First-principles data

Au4Ga3Bi3 (space group P3m1), on the lattice of Au4Ga3Sb3 | HSE06 hybrid DFT | N(E) within ~0.2 eV of E_F: 0.313 states/eV per atom
rock-salt cadmium oxide, -1.6% (001) biaxial strain | r2SCAN+D4 | N(E) within ~0.2 eV of E_F: 0.037 states/eV per atom
SmPt2Zn2 (space group P4/mmm), +0.8% (110) biaxial strain | PBEsol+U+SOC | N(E) within ~0.2 eV of E_F: 0.864 states/eV per atom
ScSnN2 (space group P4/mmm) | TM | N(E) within ~0.2 eV of E_F: 0.304 states/eV per atom | mean Fermi speed: 7.328 10⁵ m/s
TiMo2S2Se4 (space group P3m1) | r2SCAN+rVV10 | N(E) within ~0.2 eV of E_F: 0.264 states/eV per atom
Zr2Ni4GaSb (space group P-3m1) | r2SCAN+rVV10 | N(E) within ~0.2 eV of E_F: 0.505 states/eV per atom
MnCoGe (space group P63/mmc) | v2-sregTM | N(E) within ~0.2 eV of E_F: 0.686 states/eV per atom | spin polarisation near the Fermi level: -8.43 % | maximum atom-resolved spin moment: 2.692 μB [observed: ordered moment 2.4 μB (hexagonal Ni2In-type, for Mn, NMR)]
Pb2ZnReO6 (space group I4/m) | r2SCAN meta-GGA | N(E) within ~0.2 eV of E_F: 0.287 states/eV per atom | spin polarisation near the Fermi level: 98.36 % | maximum atom-resolved spin moment: 0.850 μB
NbMnGa (space group P63/mmc) | DFT-LDA | N(E) within ~0.2 eV of E_F: 0.787 states/eV per atom | G_H: 74.86 GPa | E_Hill: 197.7 GPa | stiffness matrix element C11: 305.5 GPa | stiffness matrix element C12: 147.9 GPa | stiffness matrix element C13: 103.4 GPa
Co4CuRhAl2 (space group Cmmm) | rMS-RPBEl | N(E) within ~0.2 eV of E_F: 0.560 states/eV per atom | spin polarisation near the Fermi level: -30.64 % | maximum atom-resolved spin moment: 1.489 μB
MnCoFe2 (space group P4/mmm), +1.5% uniaxial strain along [001], other dimensions held | DFT (PBEsol) | N(E) within ~0.2 eV of E_F: 1.122 states/eV per atom | mean Fermi speed: 2.085 10⁵ m/s | spin polarisation near the Fermi level: 7.83 % | maximum atom-resolved spin moment: 2.302 μB | MCA energy (positive for easy-axis anisotropy): 0.025 meV per atom | MAE density (easy axis if positive): 0.362 MJ/m³
TiNi4Pt5 (space group P4/mmm) | mBEEF | N(E) within ~0.2 eV of E_F: 0.892 states/eV per atom | spin polarisation near the Fermi level: -45.54 % | maximum atom-resolved spin moment: 0.968 μB
Mg3La4Sn (space group R-3m), with the lattice vectors of Mg3Y4Sn | MS-PBEl | N(E) within ~0.2 eV of E_F: 0.831 states/eV per atom
CrCo8 (space group I4/mmm), +2.4% axial strain in the [100] direction | HLE17 | N(E) within ~0.2 eV of E_F: 0.729 states/eV per atom | spin polarisation near the Fermi level: -35.32 % | maximum atom-resolved spin moment: 3.271 μB
cubic perovskite SrFeO3 (space group Pm-3m), +2% biaxial strain in the (001) plane, other dimensions held | r2SCAN meta-GGA | N(E) within ~0.2 eV of E_F: 0.144 states/eV per atom | spin polarisation near the Fermi level: 40.86 % | maximum atom-resolved spin moment: 3.438 μB | average in-plane stress (tensile positive): 6.860 GPa [observed: unstrained SrFeO3 (cubic perovskite, Pm-3m): ordered moment 2.7 μB (for Fe, 77 K, stoichiometric, helical order)]
PbSi3 (space group P-4m2) | DFT (PBEsol) | N(E) within ~0.2 eV of E_F: 0.069 states/eV per atom | G_H: 37.51 GPa | E_Hill: 94.92 GPa | stiffness matrix element C11: 123.1 GPa | stiffness matrix element C12: 29.97 GPa | stiffness matrix element C13: 48.90 GPa
Cu5PdNi2 (space group I4/mmm) | vdW-DF3-opt1 | N(E) within ~0.2 eV of E_F: 0.679 states/eV per atom
IrCuS4 (space group Cmmm) | vdW-DF | N(E) within ~0.2 eV of E_F: 1.146 states/eV per atom
VSnS2Se2 (space group P-3m1), with the lattice vectors of NbSnS2Se2 | r2SCAN+rVV10 | N(E) within ~0.2 eV of E_F: 0.290 states/eV per atom | spin polarisation near the Fermi level: 84.99 % | maximum atom-resolved spin moment: 1.398 μB
Ge2MnTe4 (space group R-3m), +1.5% (0001) biaxial strain | mBEEF | N(E) within ~0.2 eV of E_F: 0.417 states/eV per atom | spin polarisation near the Fermi level: 57.53 % | maximum atom-resolved spin moment: 3.985 μB
RhNi3Cu3Al (space group R3m) | r2SCAN meta-GGA | N(E) within ~0.2 eV of E_F: 0.741 states/eV per atom
zirconium disilicide (space group Cmcm), +2% (010) biaxial strain | MVS | N(E) within ~0.2 eV of E_F: 0.210 states/eV per atom
SnGe3C (space group Imm2) | DFT (PBEsol) | N(E) within ~0.2 eV of E_F: 0.208 states/eV per atom
Sc4Au3Cu (space group P4/mmm) | r2SCAN meta-GGA | N(E) within ~0.2 eV of E_F: 0.633 states/eV per atom